| Formula | Space group | System | Theory | Remark | Result | lab value |
|---|---|---|---|---|---|---|
| P | P42/mnm | - | vdW-DF3-opt2 | - | volume 17.9 Å³ per atom | P (Cmce): volume = 19.03 Å³/atom (293 K, diffraction) |
| C5H3I2N | Fmm2 | +1.5% uniaxial strain along [100] | rVV10 | - | volume 15.9 Å³ per atom | unstrained C5H3I2N (Fmm2): volume = 16.30 Å³/atom (148 K, diffraction) |
| orthorhombic AlFeSe3 | No. 36 | - | r2SCAN | doubtful: it includes the strain energy of another functional's geometry | formation energy -0.42 eV per atom | - |
| trigonal MoV2Se2Te4 | No. 156 | - | rev-vdW-DF2 | - | volume 24.2 Å³ per atom | - |